TiVRuSn (space group F-43m), (110) surface, 8.9 Å film by HSE12s → theoretical E_gap 0.00 eV
SnTeS4 (space group C2/m), 2D form, 3L by HSE06+D3 → theoretical E_gap 1.29 eV
SrGeTeO6 (space group P312), (11-20) facet, film thickness 5.1 Å by HSE06 → theoretical E_gap 3.90 eV
MgYPt2 (space group P4/mmm), (110) facet, film thickness 9.8 Å by HSE12+SOC → theoretical E_gap 0.00 eV
ZrCuAl (space group P-62m), (10-10) facet, film thickness 22.7 Å by PBEsol → theoretical E_gap 0.00 eV
BaPd2Au (space group R-3m), (10-10) facet, film thickness 8.0 Å by PBEsol → theoretical E_gap 0.00 eV
NaBa3N (space group P63/mmc) by r2SCAN → theoretical E_gap 0.00 eV; vs measured: band gap = 0 eV (metallic, no gap)
ordered Cr3Sn0.25Si0.75 (space group Fm-3) by HISS → theoretical E_gap 0.00 eV
Cu3Al4 (space group R3m), (11-20) facet, film thickness 6.8 Å by SCAN+rVV10 → theoretical E_gap 0.00 eV
Y3Sc7 (space group C2/m) by r2SCAN → theoretical E_gap 0.00 eV
Ga4NP2Sb (space group P3m1), (11-20) facet, film thickness 3.8 Å by HSE06 → theoretical E_gap 2.56 eV
MgFeRhPt (space group F-43m), (110) facet, film thickness 6.4 Å by PBEsol+DMFT → theoretical E_gap 0.00 eV
pyrite-type SiN2 by HSEsol → theoretical E_gap 6.81 eV
Rh3Mg2In (space group P4/mmm) by HSEsol → theoretical E_gap 0.00 eV
TiWMoAl (space group F-43m), (110) surface, 8.8 Å film by r2SCAN → theoretical E_gap 0.00 eV
Y2PtAs2 (space group P6_3mc), (11-20) facet, film thickness 8.5 Å by HSE06 → theoretical E_gap 0.40 eV
Ir2CoGe4, (110) surface slab, thickness ≈ 10 Å, indices referred to the ordered cell, Al substituted for the outermost Ge by HSEsol → theoretical E_gap 0.00 eV
AuCu5Sn6 (space group P-31m), (11-20) facet, film thickness 10.8 Å by HISS → theoretical E_gap 0.00 eV
Ti2Ge (space group I4/mcm), (101) facet, film thickness 15.6 Å by HSE06 → theoretical E_gap 0.00 eV
AgPd5Al (space group P1) by PBEsol → theoretical E_gap 0.00 eV
gray arsenic (space group R-3m) by rVV10 → theoretical E_gap 0.00 eV; vs measured: As (amorphous): band gap = 1.18 eV (300 K)
InSeF (space group C2/m) by HSEsol → theoretical E_gap 2.06 eV
NiAuAgIn2 (space group P3m1) by r2SCAN → theoretical E_gap 0.00 eV
Fe2Pt2Pd5 (space group C2/m), (001) facet, film thickness 7.8 Å by HSE06 → theoretical E_gap 0.00 eV
BaRhB (space group P4/nmm), (100) facet, film thickness 9.7 Å by HSE06 → theoretical E_gap 0.00 eV
In5N2PAs2 (space group R3m), (11-20) facet, film thickness 3.9 Å by HSE06 → theoretical E_gap 2.26 eV
Au3Ag4 (space group Immm), (010) surface, 10.2 Å film by HSE06 → theoretical E_gap 0.00 eV
Hf2CSb (space group P63/mmc), (11-20) surface, 6.8 Å film by PBEsol → theoretical E_gap 0.00 eV
Co4PdNi (space group P-6m2), (11-20) facet, film thickness 7.6 Å by WC → theoretical E_gap 0.00 eV
KNa2VO4, (100) surface slab, thickness ≈ 14 Å, indices referred to the ordered cell, S substituted for the outermost O by HSE12 → theoretical E_gap 3.56 eV
Cu2MoSe4 (space group P-42m) by HSE06 → theoretical E_gap 1.38 eV
PtPdCu2 (space group Fm-3m), (110) facet, film thickness 10.5 Å by MGGAC → theoretical E_gap 0.00 eV